Calculated properties

We ran LDA on In2Al2N3As [Pmm2] and found that its electronic density of states near the Fermi level (within about 0.2 eV) is 0.117 states/eV per atom.

When the Y-Rh-Ag-Al compound Y2RhAgAl4 [Amm2] is calculated with GGA-PBEsol (remark: without LO-TO splitting), the highest-frequency Γ mode without LO–TO splitting is 364 cm⁻¹.

We ran r²SCAN-L on AlGa2PSb2 [P3m1] (-0.75% uniaxial strain along [1-100]) and found that its theoretical band gap is 0.00 eV.

We ran HSE on ordered Mg0.25Zn0.75Se0.75Te0.25 [Amm2] (+3% biaxial strain in the (001) plane, other dimensions held) and found that its theoretical smallest direct gap is 1.997 eV.

When ordered LiAlS0.5Se1.5 [C2] is calculated with GGA-PBEsol, the wavenumber of the lowest-lying optical phonon at the Brillouin zone centre (negative if imaginary) is 78.54 cm⁻¹, the ε∞ (isotropic average) is 4.949 and the static refractive index n(0) averaged over directions is 2.225.

We ran HSE on the Nb-Cu-Au-Zn compound Nb3Cu2AuZn6 [Cmmm] and found that its average volume per atom is 15.0 Å^3/atom.

We ran r²SCAN+D3(BJ) on HfZrSnS6 (hafnium zirconium tin sulfide) [Cm] (+2% biaxial strain in the (001) plane) and found that its average volume per atom is 23.5 Å^3/atom.

We ran PET-MAD-S 1.6+D3(BJ) (machine-learned potential) on Ga8P4As3Sb [P3m1] (on the lattice of In8P4As3Sb) (remark: without LO-TO splitting) and found that its highest-frequency Γ mode without LO–TO splitting is 301 cm⁻¹.

When ordered Mg0.375Hg0.125Zn0.5S [P3m1] is calculated with r²SCAN, the average volume per atom is 21.5 Å^3/atom.

We ran r²SCAN on SrCuInSe3 (strontium copper indium selenide) [P2_1/m] and found that its wavenumber of the lowest-lying optical phonon at the Brillouin zone centre (negative if imaginary) is 45.37 cm⁻¹, its direction-averaged lattice contribution to the thermal conductivity at 300 K is 1.308 W/m·K and its direction-averaged lattice contribution to the thermal conductivity at 300 K with every element isotopically pure is 1.311 W/m·K.

When AsCd2I [I-42d] (at 1 GPa) is calculated with LDA, the theoretical band gap is 0.59 eV.

When the Cu-Ir-Ni-Al compound CuIrNi2Al4 [Pmm2] is calculated with GGA-PBEsol, the arithmetic mean of the Voigt and Reuss shear moduli is 75.72 GPa, the Hill-averaged Young's modulus is 199.1 GPa, the Poisson's ratio (Voigt–Reuss–Hill average) is 0.315, the longitudinal wave velocity of the polycrystalline aggregate is 5.916 km s⁻¹, the transverse acoustic velocity vT in polycrystalline form is 3.075 km s⁻¹ and the ΘD (elastic) is 441.8 K.

We ran GGA-PBEsol on CoB (cobalt boride) [Pnma] (+4.5% shear strain between [001] and [010]) (remark: without LO-TO splitting) and found that its highest-frequency Γ mode without LO–TO splitting is 740 cm⁻¹.

Measurements on unstrained MnPt3 (Pm-3m) find a saturation moment per atom of 1.01 μB. We ran WC on Cu3Au-type MnPt3 (+0.8% biaxial strain in the (110) plane) and found that its magnetic moment is 1.07 μB per atom.

When the Y-Zn-Al compound Y2ZnAl [Imm2] is calculated with GGA-PBEsol (remark: without LO-TO splitting), the highest-frequency Γ mode without LO–TO splitting is 254 cm⁻¹.

When Al6AsP5 [C222] (+1.6% uniaxial strain along [010]) is calculated with GGA-PBEsol, the average volume per atom is 21.0 Å^3/atom.

When HgPbS2 (mercury lead sulfide) [P-4m2] (at 1 GPa) is calculated with rVV10 (remark: without LO-TO splitting), the highest-frequency Γ mode without LO–TO splitting is 247 cm⁻¹.

When the Ti-Rh-Sn compound TiRhSn [P6_3/mmc] is calculated with PET-OMAD-S (machine-learned potential), the arithmetic mean of the Voigt and Reuss shear moduli is 40.53 GPa, the Hill-averaged Young's modulus is 112.1 GPa, the elastic constant C11 is 262.6 GPa, the elastic constant C12 is 161.5 GPa, the elastic constant C13 is 79.42 GPa and the elastic constant C33 is 274.3 GPa.

We ran r²SCAN on HfTiSi2S8 [I-4m2] (-2.25% uniaxial strain along [100]) and found that its low-frequency dielectric constant is 17.6.

We ran HSE on Sn5Si2C [P3m1] and found that its bulk modulus K is 61 GPa.

When the Pd-Ni-Sn compound Pd2NiSn [P4/mmm] is calculated with r²SCAN, the electronic density of states near the Fermi level (within about 0.2 eV) is 0.427 states/eV per atom and the average electron speed at the Fermi level is 1.893 10⁵ m/s.

We ran r²SCAN on Ni2AgAl3 [P2/m] and found that its unit-cell edge length a is 4.254 angstrom, its lattice parameter b is 2.924 angstrom, its unit-cell parameter c is 6.674 angstrom, its crystallographic density Dx is 6.451 g cm⁻³, its average nearest-neighbour interatomic distance is 2.497 angstrom and its average bond length from Ag to its 14 closest atoms is 2.777 angstrom.

We ran r²SCAN+D3(BJ) on YGaAl3N5 (yttrium gallium aluminum nitride) [Imm2] (+1.5% biaxial strain in the (100) plane, other dimensions held) and found that its theoretical smallest direct gap is 2.537 eV.

We ran r²SCAN on AsB2P [P-4m2] and found that its wavenumber of the lowest-lying optical phonon at the Brillouin zone centre (negative if imaginary) is 260.6 cm⁻¹, its ε∞ (isotropic average) is 9.076 and its static refractive index n(0) averaged over directions is 3.013.

When CaRhAl4Si2 (calcium rhodium aluminum silicide) [P4/mmm] is calculated with GGA-PBEsol, the elastic constant C33 is 179.5 GPa, the elastic constant C44 is 63.57 GPa, the Poisson's ratio (Voigt–Reuss–Hill average) is 0.255, the longitudinal wave velocity of the polycrystalline aggregate is 6.893 km s⁻¹, the transverse acoustic velocity vT in polycrystalline form is 3.951 km s⁻¹ and the ΘD (elastic) is 502.3 K.

When Sc2CrN3 (scandium chromium nitride) [I4/mmm] is calculated with SevenNet-l3i5 (machine-learned potential) (remark: not the ground state), the formation energy per atom is -1.38 eV/atom.

We ran HSE on ordered Si0.5Ge0.5 [Imm2] and found that its average volume per atom is 22.5 Å^3/atom.

When the Sn-Cu compound SnCu [Cmcm] is calculated with GGA-PBEsol, the EPC constant λ is 0.433 and the 300 K electron mean free path is 12.31 nm.

We ran r²SCAN on La2Ru2GeSi [P4mm] and found that its theoretical band gap is 0.00 eV.

We ran HSE on the Mg-Sc compound Mg3Sc [P6_3/mmc] and found that its average volume per atom is 22.9 Å^3/atom.

We ran GGA-PBEsol on Rb2AgTlI4 (rubidium silver thallium iodide) [P2/m] and found that its average volume per atom is 40.6 Å^3/atom.

When AsCa2NSr [P4/mmm] is calculated with GGA-PBEsol, the wavenumber of the lowest-lying optical phonon at the Brillouin zone centre (negative if imaginary) is 14.98 cm⁻¹.